First-principles data

Compound & Space group & Case & Theory & Remark & Volume [Å³ per atom] & experiment \\
\hline
Ni$_{5}$AuSn$_{6}$ & No. 148 & - & r²SCAN & - & 17.9 & - \\
In$_{2}$S (indium(I) sulfide) & No. 164 & - & GGA-PBEsol & - & 24.2 & - \\
EuAg$_{2}$Zn$_{2}$ & No. 139 & - & r²SCAN & - & 20.6 & - \\
V$_{2}$O$_{5}$ (vanadium pentoxide) & No. 2 & -2% axial strain in the [100] direction & HSE06+D3(BJ) & - & 12.6 & unstrained V2O5 (Pmmn): volume 12.65 Å³/atom (diffraction) \\
In2Ga5P7 & R3m & - & HSE & - & 21.9 & - \\
BaSrOsH$_{6}$ & No. 216 & - & HISS & - & 13.3 & - \\
Sc$_{2}$NS & No. 166 & - & r2SCAN-L & - & 14.3 & - \\
InGa$_{2}$PSb$_{2}$ & No. 156 & P = 6 GPa & rMS-RPBEl & - & 25.8 & - \\
YScCu$_{2}$Ga$_{2}$ & No. 164 & P = 3 GPa & PET-OMAD-S (machine-learned potential) & - & 16.8 & - \\
CaPd3Au2 & Cmmm & - & MACE-MPA-0 (machine-learned potential) & - & 19.6 & - \\
Sc$_{3}$GaC & No. 194 & - & HSE12s & - & 18.4 & - \\
Cu$_{2}$HgPbS$_{4}$ & No. 121 & P = 1 GPa & r2SCAN+SOC & - & 21.7 & - \\
VAlC$_{2}$ & No. 156 & - & PET-OMat-S (machine-learned potential) & - & 11.0 & - \\
Rh$_{2}$Ni$_{3}$ & No. 71 & - & GGA-PBEsol & - & 11.7 & - \\
ScRhCuZn & No. 216 & - & r²SCAN & - & 14.7 & - \\
V & Im-3m & +1.5% uniaxial strain along [111] & AM05 & - & 13.0 & unstrained V (Im-3m): volume 13.73 Å³/atom (diffraction) \\
half-Heusler titanium nickel tin & - & - & GGA-PBEsol & - & 16.9 & volume 17.47 Å³/atom (diffraction) \\
hexagonal molybdenum phosphide & - & -3% (11-20) biaxial strain & r²SCAN & - & 13.9 & unstrained MoP (P-6m2): volume 14.35 Å³/atom (diffraction) \\
TaNbV2C3 & R3m & - & PET-MAD-S 1.6 (machine-learned potential) & - & 11.1 & - \\
Ti$_{3}$Ir$_{2}$Pt & No. 123 & - & AM05 & - & 14.7 & - \\
Ti3N4 & C2/m & - & GGA-PBEsol & - & 10.4 & - \\
γ′-TiCo$_{3}$ & - & -1.2% (111) biaxial strain & LDA & - & 10.4 & unstrained TiCo3 (Pm-3m): volume 11.80 Å³/atom (diffraction) \\
Cs$_{2}$Na$_{2}$Mg$_{4}$SbAs$_{3}$ & No. 107 & -2.4% (001) biaxial strain & GGA-PBEsol & - & 28.9 & - \\
La$_{2}$InFeO$_{6}$ & No. 148 & - & CAM-B3LYP & not the ground state & 13.1 & - \\
Mo2PtNi & Pmm2 & - & PET-OMat-S (machine-learned potential) & - & 14.4 & - \\
NbCuZn & No. 187 & - & r²SCAN & - & 14.4 & - \\
PtAgCu$_{2}$ & No. 10 & - & GGA-PBEsol & - & 13.8 & - \\
Hg$_{4}$OTe$_{3}$ & No. 156 & - & LDA & - & 29.1 & - \\
CaSrSTe & No. 160 & - & GGA-PBEsol & - & 28.7 & - \\
Cd$_{6}$STe$_{5}$ & No. 164 & - & MACE-MPA-0 (machine-learned potential) & - & 27.6 & - \\
Cs$_{2}$OsO$_{2}$F$_{4}$ & No. 12 & - & r²SCAN & - & 18.8 & - \\
BaCaAu$_{2}$Bi$_{2}$ & No. 164 & - & PET-MAD-S 1.6 (machine-learned potential) & - & 29.9 & - \\